{"compound": "tetragonal TaN", "space_group": "I41md, no. 109", "method": "PBE0@PBE", "computed minimum direct band gap [eV]": 1.968}
{"compound": "MnFePtNi5", "space_group": "Imma", "method": "GGA-PBE", "net magnetization [μ_B/atom]": 1.25}
{"compound": "AlVTe4", "system": "two-dimensional crystal, +1.6% in-plane biaxial strain", "method": "HSE", "remark": "doubtful: this k-mesh is coarse for a metal", "work function [eV]": 5.01}
{"compound": "L12 TaRh3", "method": "GGA-PBEsol", "DOS near E_F (about ±0.2 eV) [states/eV per atom]": 0.554, "mean carrier speed at the Fermi energy [10⁵ m/s]": 5.106}
{"compound": "monoclinic CoAuSb4", "space_group": "C2/m, no. 12", "method": "GGA-PBE", "DOS near E_F (about ±0.2 eV) [states/eV per atom]": 0.578}
{"compound": "hexagonal ordered CuSe0.5Te0.5", "space_group": "P-6m2, no. 187", "method": "GGA-PBE", "atomic volume [Å^3/atom]": 19.1}
{"compound": "willemite-II Si3N4", "space_group": "I-43d", "system": "+1.5% uniaxial strain along [111]", "method": "PW91", "remark": "doubtful", "hole eff. mass (directional harmonic avg.) [m_e]": 1.336}
{"compound": "tetragonal TbAs", "space_group": "I4/mmm, no. 139", "system": "cell parameters taken from TbP", "method": "r²SCAN", "net magnetization [μ_B/atom]": 0.00}
{"compound": "monoclinic Ti2NbMoS8", "space_group": "C2/m, no. 12", "system": "+1% (100) biaxial strain, out-of-plane dimension fixed", "method": "GGA-PBE", "DOS near E_F (about ±0.4 eV) [states/eV per atom]": 0.477}
{"compound": "tetragonal NbSi4C5", "space_group": "I-4m2, no. 119", "method": "GGA-PBE", "theoretical density [g cm⁻³]": 3.910, "average nearest-neighbour interatomic distance [Å]": 1.924, "unit cell dimension a [Å]": 3.138, "c [Å]": 22.89, "Nb-site bond length averaged over the 4 nearest neighbours [Å]": 2.086}
{"compound": "orthorhombic ordered AlP0.25As0.75", "space_group": "Pmm2, no. 25", "method": "AM05", "remark": "doubtful", "hole eff. mass (directional harmonic avg.) [m_e]": 0.281}
{"compound": "monoclinic Ge3Sb2S3Te3", "space_group": "Cm, no. 8", "system": "-0.75% (100) biaxial strain", "method": "r2SCAN+rVV10", "computed minimum direct band gap [eV]": 0.630}
{"compound": "Pb2CoWO6", "space_group": "C2/m", "method": "PBE+U", "ΔH_f [eV atom⁻¹]": -1.77}
{"compound": "tetragonal TiVO4", "space_group": "I-4m2, no. 119", "system": "[110], [001] shear strain component = +2.25%", "method": "GGA-PBE", "DOS near E_F (about ±0.2 eV) [states/eV per atom]": 0.547, "spin polarisation in the vicinity of the Fermi level [%]": 95.38, "largest atomic spin magnetic moment [μB]": 0.788, "strain energy [meV per atom]": 0.921, "shear stress τ [GPa]": 1.197}
{"compound": "VSnS4", "space_group": "P3m1", "system": "-0.75% biaxial strain in the (0001) plane", "method": "PBE+D3(BJ)", "largest atomic spin magnetic moment [μB]": 1.064, "strain energy [meV per atom]": 1.293, "mean biaxial stress (tension positive) [GPa]": -1.272}
{"compound": "tetragonal CuI2", "space_group": "P4/mmm, no. 123", "method": "r2SCAN+D4", "mean carrier speed at the Fermi energy [10⁵ m/s]": 6.249}
{"compound": "monoclinic ordered Ge0.125Si0.875C", "space_group": "Cm, no. 8", "method": "GFN1-xTB (tight binding)", "atomic volume [Å^3/atom]": 11.4}
{"compound": "monoclinic Rb2Fe3ZnF12", "space_group": "C2/m, no. 12", "method": "r²SCAN", "largest atomic spin magnetic moment [μB]": 4.210}
{"compound": "TaSiGe", "space_group": "F222", "method": "MACE-MPA-0 (machine-learned potential)", "ΔH_f [eV atom⁻¹]": -0.32}
{"compound": "B2 CoGa", "space_group": "Pm-3m, no. 221", "method": "WC", "atomic volume [Å^3/atom]": 11.7, "experiment": "volume 11.92 Å³/atom (diffraction)"}
{"compound": "trigonal Li2CuClBr2", "space_group": "P3m1, no. 156", "method": "HSE", "computed electronic band gap [eV]": 4.04}
{"compound": "δ-MoN", "space_group": "P63mc, no. 186", "system": "uniaxial strain ∥ [0001]: -3%", "method": "GGA-PBE", "DOS near E_F (about ±0.4 eV) [states/eV per atom]": 0.376}
{"compound": "rhombohedral KO3Br", "space_group": "R3m, no. 160", "system": "-3% (0001) biaxial strain, out-of-plane dimension fixed", "method": "GGA-PBE", "average nearest-neighbour interatomic distance [Å]": 1.923, "minimum first-shell distance around Br [Å]": 1.690, "maximum first-shell bond length around bromine [Å]": 1.690}
{"compound": "cubic Gd2TiAlO6", "space_group": "Fm-3m, no. 225", "method": "GGA-PBEsol", "net magnetization [μ_B/atom]": 1.30}